Simulation summary

Hg3Se2Te3Zn2 (space group #44) was studied in HSE06 hybrid DFT, where its calculated band gap equals 0.34 eV.
Within HISS, C18H10Cl2O2S2 (space group P-1) is found to have a calculated smallest direct gap of 2.273 eV. Experiment gives it an optical gap of 2.08 eV (295 K, optical spectroscopy).
Fe2MnB2 (space group P4/mbm) was studied in SevenNet-0 (machine-learned potential) (remark: doubtful: it relaxed to a cell whose proportions differ from the given one's by over 8%), where its elastic constant C44 equals 130.0 GPa, its Poisson's ratio (Hill average) equals 0.309, its longitudinal speed of sound in a polycrystal equals 7.233 km/s, its transverse speed of sound in a polycrystal equals 3.801 km/s and its elastic Debye temperature equals 618.1 K.
Within r²SCAN+D3(BJ), Nb3Te2 (space group #139) (-0.75% uniaxial strain along [110]) is found to have a density of states within about 0.2 eV of the Fermi level of 0.450 states/eV per atom, an energy relative to the unstrained cell of 0.874 meV/atom and a uniaxial stress, positive in tension of -1.567 GPa.
Within HSE06 hybrid DFT, CuAu-type NiPt (+2.4% biaxial strain in the (100) plane) is found to have a net magnetic moment of 0.75 μB per atom. Measurements on unstrained Ni0.5Pt0.5 (alloy, Fm-3m) find a saturation moment per atom of 0.22 μB (average moment per atom).
F3Ga2 (space group #12) (at 8 GPa) was studied in DFT (PBEsol), where its mean electron effective mass equals 0.54 electron masses.
F6RbTa (space group #166) was studied in r2SCAN meta-GGA (remark: doubtful), where its mean electron effective mass equals 6.63 electron masses.
Within DFT (PBEsol), Ag5ClSe2 (space group #12) (+1.6% biaxial strain in the (001) plane) (remark: doubtful: it relaxed to a cell whose proportions differ from the given one's by over 8%) is found to have a hole mass (harmonic mean over directions) of 0.578 m_e, an energy relative to the unstrained cell of 2.742 meV/atom and a mean in-plane stress, positive in tension of 1.391 GPa.
Ga3In5N8 (space group #21) was studied in r2SCAN meta-GGA, where its mean electron effective mass equals 0.23 electron masses.
Within HSE06 hybrid DFT, GaLiS4Zn2 (space group #121) (-2.4% biaxial strain in the (100) plane, other dimensions held) is found to have a calculated smallest direct gap of 3.925 eV, an energy relative to the unstrained cell of 10.54 meV/atom and a mean in-plane stress, positive in tension of -3.562 GPa.
Within DFT (PBEsol), CuAu-ordered CuInS2 (space group P-4m2) (-1% uniaxial strain along [110]) is found to have a volume of 20.8 Å³ per atom. When unstrained CuInS2 (I-42d) is measured, the volume is 21.20 Å³/atom (diffraction).
As2BaMnO2SrZn2 (space group #107) was studied in MACE-MPA-0 (machine-learned potential), where its volume equals 18.9 Å³ per atom.
Within r2SCAN meta-GGA, Pd2Si3Zr3 (space group #63) (on the lattice of Zr3Co2Si3) is found to have a mean distance to the nearest neighbour of 2.469 Å and a mean distance from the Pd site to its 4 nearest neighbours of 2.393 Å.
Within HSE06 hybrid DFT, AlCoGaY (space group #36) is found to have a formation energy of -0.43 eV per atom.
Within DFT (PBEsol), AlFe4Si3 (space group #123) (-1.6% biaxial strain in the (100) plane) is found to have a density of states within about 0.2 eV of the Fermi level of 0.426 states/eV per atom, an energy relative to the unstrained cell of 9.183 meV/atom and a mean in-plane stress, positive in tension of -9.058 GPa.
Y6WS12 (space group R-3) (-1.6% biaxial strain in the (0001) plane) was studied in MACE-MPA-0 (machine-learned potential), where its volume equals 23.0 Å³ per atom.